First-principles data

Q: What does r2SCAN give for Br1 Cs2 F6 Te1 (No. 225)?
A: The average volume per atom is 25 A^3/atom.

Q: What does PBE give for CaGa2P2 (P63/mmc) (+1.6% biaxial strain in the (0001) plane) (remark: without LO-TO splitting)?
A: The highest-frequency Γ mode without LO–TO splitting is 305 cm⁻¹.

Task: estimate the PBE result for Ge1 Si3 Ti2 W2 (No. 25) (-2% equibiaxial strain in (010)).
Answer: density of electronic states g(E) within roughly 0.2 eV on either side of the Fermi level 0.364 states/eV per atom

Q: What does PBEsol give for ordered AlAs₀.₇₅Sb₀.₂₅ (No. 25)?
A: The volumetric mass density is 3.865 g cm⁻³, the cell length a is 4.105 Å, the b is 8.220 Å, the c-axis lattice parameter is 5.786 Å and the ⟨dNN⟩ (Al site, 4-fold coordination) is 2.514 Å.

Task: estimate the PBE result for Co1 Cu1 Pd1 (No. 164) (+0.75% equibiaxial strain in (0001)).
Answer: net spin moment 0.6 μB/atom

Q: What does LAK give for AlTaO4 (C2/m) (remark: doubtful: it includes the strain energy of another functional's geometry)?
A: The ΔEf is -3.3 eV per atom.

Q: What does mBJ give for ordered CdS₀.₅Se₀.₅ (No. 160) (+3% (0001) biaxial strain, out-of-plane dimension fixed)?
A: The calculated electronic band gap is 2.1 eV.

Task: estimate the HSE06@PBE result for BaCa3O4 (C2/m) (-0.75% biaxial strain in the (010) plane).
Answer: calculated minimum direct band gap 4.794 eV

Task: estimate the PBE result for B1 Li1 Te2 (No. 160).
Answer: density of electronic states g(E) within roughly 0.2 eV on either side of the Fermi level 0.303 states/eV per atom and ⟨vF⟩ 3.374 10⁵ m/s

Task: estimate the PBE+D3(BJ) result for As2 Cu1 I2 Ir1 (No. 14) (at 8 GPa).
Answer: cell length a 6.113 Å, b 6.185 Å, c-axis lattice parameter 6.239 Å, volumetric mass density 9.287 g cm⁻³, average nearest-neighbor distance 2.510 Å and min. Ir–1NN distance 2.529 Å

Q: What does LDA give for Mo1 S1 Se1 (No. 187) (strained +3.6% in shear between [11̄00] and [112̄0])?
A: The E_strained − E_unstrained is 6.198 meV/atom and the shear stress τ is 2.982 GPa.

Q: What does rigid-ion Morse (force field) give for Ge1 O8 Ti1 Zr2 (No. 8) (at 5 GPa)?
A: The average volume per atom is 13 A^3/atom.

Q: What does PBEsol give for Ge1 Mg1 O4 Zn2 (No. 111) (remark: doubtful)?
A: The me* is 0.50 mₑ.

Q: What does SevenNet-l3i5 (machine-learned potential) give for Bi2 Lu1 O6 Y1 (No. 156)?
A: The lowest zone-center optical phonon frequency (negative if imaginary) is 41.74 cm⁻¹.

Task: estimate the PBE result for Fe4 Mn1 Nb1 (No. 186).
Answer: density of electronic states g(E) within roughly 0.4 eV on either side of the Fermi level 1.043 states/eV per atom, spin polarization P close to the Fermi level -2.30 % and maximum spin magnetic moment on a single atom 3.447 μ_B

Task: estimate the LDA result for Mg6CdZnSe8 (C2/m).
Answer: average volume per atom 20 A^3/atom

Q: What does PW91 give for rock-salt ScAs (Fm-3m)?
A: The density of electronic states g(E) within roughly 0.2 eV on either side of the Fermi level is 0.135 states/eV per atom.

As measured, Cu2Se (Fm-3m) has a band gap of 1.2 eV (fluorite, 300 K, direct, uncertain).
Task: estimate the r2SCAN result for antifluorite copper(I) selenide.
Answer: calculated electronic band gap 0.0 eV

Q: What does PBE give for WMoRu6 (P-6m2) (-4.5% biaxial strain in the (11-20) plane)?
A: The lattice strain Δd/d0 of the (112̄0) planes is 4.693 %.

Q: What does rev-vdW-DF2 give for Nb2 S7 Se1 W2 (No. 156) (+3% strain along [11̄00], no Poisson relaxation)?
A: The calculated electronic band gap is 0.0 eV.

Q: What does PET-OMat-S (machine-learned potential) give for Cd2 S2 Se1 Zn1 (No. 44) (uniaxial strain ε = +1% along [100])?
A: The average volume per atom is 25 A^3/atom.

Task: estimate the PET-OMAD-S (machine-learned potential) result for wurtzite boron nitride (uniaxial strain ε = -2% along [112̄0]).
Answer: E_strained − E_unstrained 6.433 meV/atom and σ (uniaxial, tension positive) -17.70 GPa

Q: What does LDA give for Na5Cl4Br (R-3m) (+1.2% biaxial strain in the (0001) plane)?
A: The average volume per atom is 22 A^3/atom.

When Mg2Pb (Fm-3m) is measured, the volume is 26.62 Å³/atom (diffraction).
Task: estimate the r²SCAN+D3(BJ) result for Mg2Pb (Fm-3m).
Answer: average volume per atom 26 A^3/atom